Calculated properties

Cu₃In₅ (space group Pm), biaxially strained by -1% in the (001) plane by PBEsol -> density of electronic states g(E) within roughly 0.2 eV on either side of the Fermi level 0.350 states/eV per atom, strain energy 1.381 meV/atom, avg. in-plane stress (+ = tension) -0.970 GPa
NaGe₅ (space group P-42₁m) by PBEsol -> formation energy per atom 0.0 eV atom⁻¹
HfNb2Mo3N6 (space group P3m1) by r2SCAN -> density of electronic states g(E) within roughly 0.4 eV on either side of the Fermi level 0.382 states/eV per atom
chromium(II,III) fluoride (space group C2/c) by r2SCAN (remark: doubtful: it includes the strain energy of another functional's geometry) -> formation energy per atom -2.9 eV atom⁻¹
Pt₃NiCu₈ (space group Pmmm), -0.75% strain applied along the [100] axis by MACE-MPA-0 (machine-learned potential) -> strain energy 0.194 meV/atom, σ_uniaxial (tensile > 0) -0.630 GPa
Ba2HfZrO6 (space group P4/mmm) by PBEsol -> formation energy per atom -3.5 eV atom⁻¹
LaYAl₂O₆ (space group R32), -1% strain applied along the [0001] axis by HSE06@PBE -> theoretical lowest direct band-gap energy E_dir 6.714 eV
MgZnSiO4 (space group I212121), +1.5% uniaxial strain along [010], other dimensions held by rigid-ion Morse (force field) -> strain energy 1.129 meV/atom, σ_uniaxial (tensile > 0) 2.094 GPa
CSi₇ (space group Cm), biaxially strained by +1.5% in the (001) plane by GFN1-xTB (tight binding) -> volume 19 Å³ per atom
Ga2B2N3P (space group P3m1) by r2SCAN -> theoretical band gap 1.1 eV
Ag₄PdCuSn₂ (space group Pm), biaxially strained by +1.5% in the (001) plane by PBEsol -> density of electronic states g(E) within roughly 0.2 eV on either side of the Fermi level 0.304 states/eV per atom, strain energy 3.533 meV/atom, avg. in-plane stress (+ = tension) 2.230 GPa
FePt₂Ni₂ (space group Imm2) by PBEsol -> net magnetization 1.0 μ_B/atom
Sc₂TaNbAg₄ (space group Pmm2) by LDA -> volume 17 Å³ per atom
La2CoCuSb4 (space group P-4m2) by PET-OMat-S (machine-learned potential) (remark: without LO-TO splitting) -> highest phonon wavenumber at q = 0 (without LO–TO splitting) 185 cm^-1
CaGa₂Al₂ (space group Imm2), lattice fixed to that of SrGa₂Al₂ by PBEsol -> theoretical band gap 0.0 eV
PtPd₂NiSi₄ (space group Pm), biaxially strained by -0.75% in the (001) plane by LDA -> volume 14 Å³ per atom
Mg₄Zn₃O₇ (space group Imm2) by rigid-ion Morse (force field) -> volume 9 Å³ per atom
SnGeSi₂O₈ (space group Cmmm) by r2SCAN -> lowest zone-centre optic mode frequency (negative when imaginary) 165.7 cm^-1
BaHf₃O₆ (space group P4/mmm) by PBEsol (remark: doubtful: it includes the strain energy of another functional's geometry) -> formation energy per atom -2.8 eV atom⁻¹
CaHfO₂S (space group P4/mmm), under 9 GPa pressure by GW (G0W0 from PBE) -> theoretical lowest direct band-gap energy E_dir 4.194 eV
tin antimonide (space group Fm-3m), lattice fixed to that of SnAs by PBE -> single-crystal elastic constant C44 10.61 GPa
Bi₂SeTe₂, nanosheet by PET-OMat-S (machine-learned potential) -> lowest zone-centre optic mode frequency (negative when imaginary) 34.35 cm^-1
Pb₂Zr₂N₃F₃ (space group Pmmm) by PBE -> unit-cell edge length a 4.136 Å, lattice parameter b 4.255 Å, length of lattice vector c 8.766 Å, density 7.492 g/cm^3, avg. NN distance r_NN 2.284 Å, d_min(F–first shell) 2.118 Å
Fe₂CoNi (space group P4/mmm), biaxially strained by -0.75% in the (001) plane by MEAM (force field) -> volume 12 Å³ per atom
HfO2 (space group P42/nmc) by PBEsol -> shear modulus (VRH average) 69.64 GPa, Young's modulus E in the Hill approximation 187.3 GPa, single-crystal elastic constant C11 387.8 GPa, single-crystal elastic constant C12 239.7 GPa, single-crystal elastic constant C13 73.08 GPa; vs experiment: HfO2 (P21/c): shear modulus = 109.2 GPa (powder, sonic resonance at room temperature); HfO2 (monoclinic, P21/c): Young's modulus = 240 GPa (298 K)
Ba₃Ti₂SnO₉ (space group Cmmm) by RPBE -> formation energy per atom -2.7 eV atom⁻¹
InGaO₃ (space group R3c) by PW91 -> orientationally averaged effective hole mass (harmonic average) 1.552 m₀
MoTe2 (space group P21/m) by rev-vdW-DF2 -> formation energy per atom -0.2 eV atom⁻¹; vs experiment: formation enthalpy = -84 kJ/mol, or -0.2902 eV/atom (powder, 298.15 K, quoted from O'Hare and Hope)
Ba₂CoCuO₆ (space group P-3m1), -4.5% [0001] uniaxial strain, lateral dimensions fixed by PBEsol -> net magnetization 0.0 μ_B/atom
SiSn (space group Fmmm), biaxially strained by -3.6% in the (010) plane by GFN1-xTB (tight binding) (remark: doubtful: it relaxed to a cell whose proportions differ from the given one's by over 8%) -> volume 27 Å³ per atom
ilmenite nickel titanate, -1.2% strain applied along the [1-100] axis by rigid-ion Morse (force field) -> strain energy 1.282 meV/atom, σ_uniaxial (tensile > 0) -3.312 GPa
titanium disulfide (space group I-42d) by r2SCAN -> theoretical band gap 1.7 eV; vs experiment: TiS2 (P-3m1): band gap = 0.2 eV (approximate, degenerate semiconductor)